Calculated properties

6H-SiC (P63mc), +2% biaxial strain in the (11-20) plane
functional: GFN1-xTB (tight binding)
cell volume per atom: 12 Å³/atom
experimental value: unstrained SiC (6-layer polytype, P63mc): volume 10.36 Å³/atom (diffraction)

ScSi2NbO8 (I-4m2)
functional: DFT (PBEsol)
cell volume per atom: 10 Å³/atom

CaZnTeO5 (C2/c)
functional: DFT (PBEsol)
cell volume per atom: 13 Å³/atom

MgAgAs-type TiPtGe
functional: DFT (r2SCAN)
cell volume per atom: 18 Å³/atom